DFT results

rhombohedral La2OSeF2 (space group R-3m), bismuth dopant on a selenium site, doped with 16.7% bismuth; HSE06; calculated widest gap in the density of states around EF: 1.509 eV; calculated electronic gap between occupied and empty levels: 0.000 eV; total magnetization of the cell: 1 μB; maximum local spin moment: 0.351 μB
BeHg4Te5 (space group I-4); LDA (remark: doubtful: it includes the strain energy of another functional's geometry); formation energy from the elements: -0.18 eV atom⁻¹
orthorhombic Ba6Mg2In (space group Fmmm), (100) surface, thickness t = 6.1 Å; BLYP; work function φ: 0.77 eV
orthorhombic LaCoC2 (space group Amm2); GGA-PBEsol; average volume per atom: 13.2 Å3/atom
tetragonal ErCo2Si2 (space group I4/mmm); GGA-PBEsol (remark: doubtful); near-Fermi-level density of states (DOS, window half-width ≈ 0.2 eV): 1.123 states/eV per atom; DOS spin polarization near EF: -60.20 %
Ta2RuPt (space group I4/mmm), Mo substituting for Ru, 1 in 8; HSE06; near-Fermi-level density of states (DOS, window half-width ≈ 0.4 eV): 0.563 states/eV per atom
PtCoGe, (010)-oriented film, about 9 Å thick, orientation given in the ordered crystal's axes, with nickel in place of the outermost cobalt; GGA-PBEsol; work function φ: 4.98 eV
CuHgF5 (space group C2/m), Ag substituting for Hg, 1 in 4; r2SCAN+D3(BJ)-ATM; substitutional energy: 0.81 eV
orthorhombic PtAu (space group Pmmn); HSE12s; near-Fermi-level density of states (DOS, window half-width ≈ 0.4 eV): 0.644 states/eV per atom
trigonal CdZnSSe (space group P3m1), neutral selenium vacancy (site 1 of 4), calculated in a cell of 48 atoms; PBEsol0; calculated widest gap in the density of states around EF: 2.325 eV; calculated electronic gap between occupied and empty levels: 2.325 eV [experiment: Cd0.5Zn0.5S0.5Se0.5 (wurtzite, P63mc): band gap = 2.45 eV (film, 300 K, optical transmission)]
B20 cobalt monogermanide (space group P213); r²SCAN; a: 4.579 Å; crystal density: 9.104 g/cm³; nearest-neighbor distance averaged over all atoms: 2.357 Å; mean bond length at the Co site for 13-fold coordination: 2.619 Å [experiment: a = 4.637 Å (cubic B20 (FeSi type), powder, earlier published value); CoGe (Ni3Sn4 type, C2/m): density = 8.24 g/cm³ (pycnometric)]
triclinic CaPb2O5 (space group P-1); M08-HX; calculated band-gap energy: 4.38 eV
cubic cesium borohydride (space group F-43m), (001) surface, thickness t = 14.4 Å; HISS; electron affinity (EA): 0.58 eV
orthorhombic MgZn2SSe2 (space group Imm2), (010) surface, thickness t = 10.0 Å; PBEsol+D3(BJ); calculated band-gap energy: 1.96 eV
TaAu (space group P4/mmm), (101) surface, 11.8 Å film; HSE12s; near-Fermi-level density of states (DOS, window half-width ≈ 0.2 eV): 0.579 states/eV per atom
rhombohedral InNbO3 (space group R-3), 2D slab, layer count 4; r2SCAN+rVV10; ionisation energy: 4.24 eV